Task: estimate the vdW-DF2 result for the Ti-Fe compound Ti3Fe [Immm, no. 71].
Answer: cell volume per atom 15.6 Å^3/atom

Task: estimate the EAM (force field) result for the Ta-Mo compound TaMo3 [Immm, no. 71].
Answer: cell volume per atom 16.1 Å^3/atom

Q: What does rigid-ion Morse (force field) give for orthorhombic Ba2SiO4 [Pnma, no. 62]?
A: The cell volume per atom is 16.5 Å^3/atom.
Experiment gives Ba2SiO4 (Pnma) a volume of 15.84 Å³/atom (diffraction).

Task: estimate the CHGNet 0.3.0 (machine-learned potential) result for WGe2 [P6222].
Answer: cell volume per atom 15.5 Å^3/atom

Q: What does r2SCAN+SOC give for the Nb-Ta-Mo compound Nb2TaMo [C2/m, no. 12]?
A: The cell volume per atom is 17.3 Å^3/atom.

Task: estimate the r2SCAN result for scandium sulfide (Sc2S) [P-3m1, no. 164].
Answer: cell volume per atom 20.8 Å^3/atom

Task: estimate the HSE06 result for B2NAs [P-4m2, no. 115] (uniaxial [001] strain of +1.6%).
Answer: cell volume per atom 9.5 Å^3/atom

Q: What does PET-OMat-S (machine-learned potential) give for Mg2OS [Pmmn] (at 2 GPa)?
A: The cell volume per atom is 13.9 Å^3/atom.

Q: What does PBEsol give for Ga2NP [R3m] (-3% biaxial strain in the (0001) plane)?
A: The cell volume per atom is 14.8 Å^3/atom.

Q: What does PBEsol give for cesium sodium telluride (CsNaTe) [P-6m2, no. 187]?
A: The cell volume per atom is 41.5 Å^3/atom.

Task: estimate the rMS-RPBEl result for In2AsP [Cm, no. 8].
Answer: cell volume per atom 27.7 Å^3/atom

Q: What does HSE06 give for the Sc-Ni-Pb compound ScNi2Pb [Fm-3m, no. 225]?
A: The cell volume per atom is 15.6 Å^3/atom.

Task: estimate the rVV10 result for BeZnIBr3 [P1, no. 1].
Answer: cell volume per atom 30.5 Å^3/atom

Task: estimate the PBEsol result for cesium rubidium sulfide (CsRb3S2) [P-4m2, no. 115].
Answer: cell volume per atom 39.0 Å^3/atom

Q: What does rev-vdW-DF2 give for tin platinum sulfide (Sn2PtS6) [C2/m, no. 12]?
A: The cell volume per atom is 21.6 Å^3/atom.

Task: estimate the r2SCAN result for InSH [P-6m2, no. 187].
Answer: cell volume per atom 14.5 Å^3/atom